formula; symmetry; case; method; remark; result; experiment
rhombohedral MnCN2 (manganese(II) carbodiimide); R-3m; -; HSE06 hybrid DFT; -; computed band gap 3.47 eV; band gap = 3.4 eV (powder, 295 K, N K-edge X-ray emission and absorption)
tetragonal NbPt2; I4/mmm; -; DFT (PBEsol); -; volume 15.9 Å³ per atom; NbPt2 (Immm): volume = 15.60 Å³/atom (diffraction)
tetragonal Ca2H2BrI; P4mm; -; r2SCAN+D3(BJ); -; mean electron effective mass 0.60 electron masses; -
Pd2Si3; P63/mmc; -1.2% uniaxial strain along [0001]; DFT (PBEsol); without LO-TO splitting; highest zone-center phonon frequency 330 cm⁻¹; -
monoclinic Na2Li2PtO4; C2/m; -; SevenNet-0 (machine-learned potential); -; formation energy -1.38 eV per atom; -
orthorhombic CdHg2Se2Te; Imm2; -; DFT (PBEsol); -; lowest optical phonon at the zone centre (negative if imaginary) 22.46 cm⁻¹; -
CaGaAlSe2S2; P21; +0.8% biaxial strain in the (010) plane; DFT (PBEsol); -; "energy relative to the unstrained cell 1.040 meV/atom; mean in-plane stress, positive in tension 0.856 GPa"; -
trigonal BaLa2O3; P-3m1; -; DFT (PBEsol); -; "lattice constant a 3.657 Å; lattice constant c 9.138 Å; density 7.266 g/cm³; mean distance to the nearest neighbour 2.554 Å"; -
tetragonal LuInOSe2; P4/nmm; -; DSH; -; computed band gap 1.59 eV; -
tetragonal TaAs2 (tantalum diarsenide); P4/nmm; -; mBEEF; -; formation energy -0.23 eV per atom; -
trigonal ordered Ga0.5Al0.5Sb; P3m1; -1% uniaxial strain along [0001]; M08-HX; -; computed smallest direct gap 3.097 eV; -
tetragonal Al4Pb; I4/m; -; r2SCAN meta-GGA; -; density of states within about 0.2 eV of the Fermi level 0.414 states/eV per atom; -
cubic CsKHgTe; F-43m; -; DSH; -; computed band gap 2.88 eV; -
rhombohedral SnWS4; R3m; -; r2SCAN+D3(BJ); -; volume 20.2 Å³ per atom; -
orthorhombic SiSSe; Ima2; at 6 GPa; rVV10; without LO-TO splitting; highest zone-center phonon frequency 571 cm⁻¹; -
tetragonal Hf4AgCu; P4/mmm; -; TPSS; doubtful: it includes the strain energy of another functional's geometry; formation energy -0.13 eV per atom; -
InGa3Te3Se; P3m1; +1.5% biaxial strain in the (0001) plane; HSE06+D3; -; computed band gap 0.96 eV; -
delafossite AgAlO2; R-3m; +4.5% shear strain between [0001] and [11-20]; DFT (PBEsol); -; computed band gap 1.48 eV; unstrained AgAlO2 (R-3m): optical gap = 3.6 eV (powder, diffuse reflectance)
cubic CrCo3; Pm-3m; on the lattice of CrPd3; optB86b-vdW; -; "density of states within about 0.4 eV of the Fermi level 1.944 states/eV per atom; spin polarisation near the Fermi level -41.41 %; largest spin moment on one atom 3.318 μB"; -
monoclinic GaB4As5; Cm; -; r2SCAN meta-GGA; -; "density 5.307 g/cm³; mean distance to the nearest neighbour 2.108 Å; lattice constant a 11.61 Å; lattice constant b 3.491 Å; lattice constant c 8.610 Å; β of the conventional cell 119.1 °"; -
hexagonal YNi2Al3; P6/mmm; -; HSE06 hybrid DFT; -; computed band gap 0.00 eV; -
MnAu4; C2/m; -; DFT (PBEsol); not the ground state; "density 17.01 g/cm³; mean distance to the nearest neighbour 2.812 Å; lattice constant a 9.122 Å; lattice constant b 3.943 Å; lattice constant c 6.460 Å; β of the conventional cell 134.9 °"; MnAu4 (ordered tetragonal, I4/m): density = 16.7 g/cm³
rhombohedral TaZr3Mo3Al; R3; -; HSE06 hybrid DFT; -; computed band gap 0.00 eV; -
epsilon-triiron nitride; -; -; optB86b-vdW; -; net magnetic moment 1.47 μB per atom; saturation moment per atom = 1.5 μB (spontaneous magnetisation)